GLLB-SC gives BaSBr [C2/m, #12] an effective mass of electrons of 0.92 m0.
PBEsol gives FeHf2Si2 [P4/mbm] an atomic volume of 15.2 Å³ per atom.
Measurements on SrO (Fm-3m) at ambient pressure find a volume of 17.01 Å³/atom (diffraction). PBEsol predicts that SrO [Pm-3m] (at 5 GPa) has an atomic volume of 14.0 Å³ per atom.
PET-OMat-S (machine-learned potential) gives PbAg2AlSe4 [I222, #23] a formation energy of -0.42 eV atom⁻¹.
In experiments on unstrained Ag3AsO4 (P-43n), the band gap is 1.6 eV (powder). r2SCAN predicts that silver arsenate (Ag3AsO4) [R3c, #161] (+1% uniaxial deformation along [11-20], cell otherwise fixed) has a calculated smallest valence-to-conduction band gap at the same k-point of 0.462 eV.
HSE06 predicts that SnSi4O9 [C2, #5] has a formation energy of -2.56 eV atom⁻¹.
PBEsol predicts that Ta2ZnC [R-3m, #166] has an atomic volume of 14.0 Å³ per atom.
optB88-vdW predicts that Mg2GeS4 [Fd-3m] has an atomic volume of 20.3 Å³ per atom.
r2SCAN predicts that LuZr8 [P6/mmm, #191] has an atomic volume of 23.5 Å³ per atom.
r2SCAN gives Au5NiBi [P4/mmm, #123] a formation energy of 0.12 eV atom⁻¹.
OFR2 gives TiNiGe [P-6m2, #187] an average DOS within approximately ±0.2 eV of the Fermi level of 0.654 states/eV per atom and an average vF of 3.037 10⁵ m/s.
Experiment gives unstrained Al2SiO5 (P-1) a volume of 9.17 Å³/atom (diffraction). HSE06 gives kyanite (Al2SiO5) (+3% [010] uniaxial strain) an atomic volume of 9.3 Å³ per atom.
PBEsol gives molybdenum phosphide (MoP) [P63/mmc, #194] (under biaxial strain of -1% in the (0001) plane) a frequency of the lowest Γ-point optical mode (negative values denote imaginary frequencies) of 175.9 cm^-1.
BEEF-vdW gives NpRh2Ge2 [I4/mmm, #139] (+1.5% [001] uniaxial strain) (remark: doubtful: the cell isn't fully relaxed) an atomic volume of 18.4 Å³ per atom.
vdW-DF gives Ti6C3N2 [C2/m, #12] (under biaxial strain of -3% in the (010) plane) an average DOS within approximately ±0.4 eV of the Fermi level of 0.351 states/eV per atom.
PET-OMAD-S (machine-learned potential) gives Pb4CdTe5 [I4/mmm, #139] a C44 of 9.35 GPa, a ν (Hill average) of 0.291, a longitudinal wave velocity of the polycrystalline aggregate of 2.906 km s⁻¹, a polycrystalline transverse sound velocity of 1.578 km s⁻¹ and a Debye temperature from elastic wave velocities of 164.8 K.
PBEsol predicts that FeIr3Ga4 [Im-3m] has an average DOS within approximately ±0.2 eV of the Fermi level of 0.228 states/eV per atom.
PBEsol gives epsilon-iron carbide (under biaxial strain of -0.75% in the (0001) plane) a lattice strain Δd/d0 of the (0001) planes of 0.664 %.
HSE06 predicts that manganese aluminum boride MAB phase (under biaxial strain of +2.4% in the (100) plane) (remark: doubtful: the cells may be in different spin or electronic states, so their differences needn't come from the stated change) has a net spin moment of 0.41 μ_B/atom.
r2SCAN0 gives SrVSbO6 [P-1, #2] (P-1-ordered, unlike-pair fraction 67%) a calculated Eg of 4.26 eV.
rev-vdW-DF2 predicts that Sr2CdGeN [P21/m, #11] (at the lattice parameters of Sr2ZnGeN) has an average DOS within approximately ±0.2 eV of the Fermi level of 0.422 states/eV per atom.
In experiments on unstrained TiPt3 (Pm-3m), the volume is 14.80 Å³/atom (diffraction). r2SCAN predicts that L12 TiPt3 (-0.5% [001] uniaxial strain) has an atomic volume of 15.0 Å³ per atom.
HSE06 predicts that MgPb3S2SeTe [I4mm, #107] (+1.6% uniaxial deformation along [110], cell otherwise fixed) has a calculated smallest valence-to-conduction band gap at the same k-point of 1.291 eV and an optical transition energy (median) of 3.605 eV.
r2SCAN gives TaNi6Cd [P4/mmm] (-3% biaxial strain in the (001) plane) a lattice parameter along the a axis of 3.556 Å, a lattice parameter c of 7.570 Å, a density of 11.20 g cm⁻³, a mean nearest-neighbour (NN) spacing of 2.515 Å, a min. Ni–1NN distance of 2.515 Å and a first-shell Ni bond distance (max.) of 2.649 Å.